Computed values

At the r2SCAN level, Ba2AuAl4Si3 (space group P-4m2) shows a reflectance at 450 nm of 54 %, a reflectance at 550 nm of 54 %, a reflectance at 633 nm of 56 % and a reflectance at 650 nm of 56 %.

At the r²SCAN+rVV10 level, BaBr8PuTl2 (space group P2/m) shows a hull distance of 81 meV atom⁻¹, an E_coh of 3.44 eV atom⁻¹, a D_calc of 5.55 g/cm3 and a formation energy E_f calculated with spin–orbit coupling (SOC) of -1.543 eV atom⁻¹.

At the r2SCAN level, La4OPd2 (space group I4/mmm) shows an average atomic basin volume of lanthanum from Bader analysis of 25.0 Å3, an average atomic basin volume of palladium from Bader analysis of 35.2 Å3 and an average atomic basin volume of oxygen from Bader analysis of 13.1 Å3.

According to r²SCAN+rVV10, Cl2Cs6F3H (space group C2/m) has a ΔE_f of -2.25 eV atom⁻¹.

At the r2SCAN level, W2RhB2 (space group P4/mbm) shows a ρλ along the worst axis of 18.7 ×10⁻¹⁶ Ω m².

At the r2SCAN level, Sr3Pd8Zn (space group R3m) shows a nearest-neighbour Pd–Pd distance of 2.68 Å, a Pd–Zn nearest-neighbor distance of 2.75 Å and a Sr–Pd nearest-neighbor distance of 3.06 Å.

At the r2SCAN level, Nb3S4 (space group P63/m) shows an average atomic basin volume of niobium from Bader analysis of 13.2 Å3 and an average atomic basin volume of sulfur from Bader analysis of 22.4 Å3.

At the r²SCAN+U level, As2FeO6 (space group C2/m) shows a b-axis hole effective mass of 6.7 m_0 and a m_h* (∥ a) of 9.2 m_0.

At the r2SCAN level, Ca4Cu2N4Sr (space group P4/ncc) shows an average electron effective mass of 0.85 m_0.

According to r2SCAN, AuGaY2 (space group P21/m) has a color coordinate L* of 79, an a* of -3, a CIELAB b* (+ yellow, − blue) of 12 and a metric chroma C*_ab of 12.

At the GW (G₀W₀@r²SCAN) level, Zn3Ta2O8 (space group C2/c) shows a computed E_gap of 5.82 eV. Measurements on it find a band gap of 4.5 eV (powder, UV-Vis diffuse reflectance).

At the r2SCAN level, F8Hg2KLi (space group P-1) shows a K 3p PDOS per atom integrated over occupied states of 6.0, an occupied K 3p band center relative to the valence band maximum of -9.74 eV, a Hg 5d PDOS per atom integrated over occupied states of 9.5, an occupied Hg 5d band center relative to the valence band maximum of -5.22 eV, a F 2p PDOS per atom integrated over occupied states of 5.6 and an occupied F 2p band center relative to the valence band maximum of -2.25 eV.